Simulation summary

When tetragonal CdSiBi₂ (#122) (+2% axial strain along [100] at fixed cross-section) is calculated with r2SCAN (remark: without LO-TO splitting), the top optical phonon is 290 cm-1.
When unstrained SiS2 (bulk chain structure of edge-sharing tetrahedra, Ibam) is measured, the highest zone-centre phonon is 630 cm⁻¹ (Raman). We ran PBEsol+D3(BJ) on orthorhombic SiS₂ (+3% axial strain along [100] at fixed cross-section) (remark: doubtful: it relaxed to a cell whose proportions differ from the given one's by over 8%; without LO-TO splitting) and found that its top optical phonon is 616 cm-1.
We ran MACE-MPA-0 (machine-learned potential) on orthorhombic Mg₄BiSbAs₂O₁₂ (#38) (remark: doubtful: the cell and its end members may not have kept one structure) and found that its energy of mixing from Mg2BiAsO6 and Mg2SbAsO6 in the Cmcm structure is -1.758 meV/atom.
We ran HSE06 on Rb2YScS4 (P-3m1) and found that its theoretical band gap is 3.0 eV.
When hexagonal FeSi (#191) is calculated with LDA, the density of states within about 0.2 eV of the Fermi level is 0.829 states/eV per atom and the largest spin moment on one atom is 1.040 μB.
We ran PBEsol on orthorhombic ZrPb₃O₈ (#21) and found that its mean electron mass is 0.26 m_e.
When tetragonal Rb₂CrH₅ (#123) is calculated with r2SCAN+rVV10 (remark: not the ground state; doubtful), the mean electron mass is 0.76 m_e.
We ran AM05 on orthorhombic Sr₂Na₂AsPO₈ (#38) (remark: doubtful: it includes the strain energy of another functional's geometry) and found that its energy of formation is -2.3 eV/atom.